Simulation summary

According to PBEsol, tetragonal Nb$_{4}$NiP (space group P4/mcc) has a cell volume per atom of 15.3 Å^3/atom.
According to optB88-vdW, the (010) surface plane of orthorhombic SrS$_{3}$ (space group Aea2) (8.1 Å thick) has an IP of 5.25 eV.
At the HSE06 level, the (100) surface plane of orthorhombic Zr$_{2}$IrPtSi$_{2}$ (space group Pmn2$_{1}$) (3.9 Å thick) (remark: doubtful: it includes the strain energy of another functional's geometry) shows a surface energy σ of 2.44 J/m².
According to MACE-MPA-0 (machine-learned potential), tetragonal Ag$_{3}$Cu$_{4}$ (space group I4/mmm) has a single-crystal elastic constant C44 of 55.62 GPa, a Poisson's ratio (Voigt–Reuss–Hill average) of 0.386, a polycrystalline longitudinal elastic wave velocity v$_{l}$ of 3.764 km s⁻¹, a v$_{t}$ (polycrystal) of 1.624 km s⁻¹ and an elastic Debye temperature θ$_{D}$ of 223.2 K.
At the HSE06 level, the (10-10) surface of MgZn2O3 (space group P-3m1) (5.2 Å film) shows a computed smallest valence-to-conduction band gap at the same k-point of 1.387 eV. Experiment gives MgZn2O3 (alloy, P63mc) a band gap of 3.99 eV (film, optical transmission).
At the LDA level, Sc2Rh4Zn2B (space group I4/mmm) shows an E$_{form}$ of -0.73 eV atom⁻¹.
At the TM level, Ni5AuAgIn5 (space group Cm) shows a DOS within ~0.4 eV of E$_{F}$ of 0.503 states/eV per atom.
At the r2SCAN+rVV10 level, the (100) surface of Co2PdSi2 (space group P4/mbm) (9.9 Å film) (remark: doubtful: the cells may be in different spin or electronic states, so their differences needn't come from the stated change) shows a DOS within ~0.2 eV of E$_{F}$ of 0.650 states/eV per atom.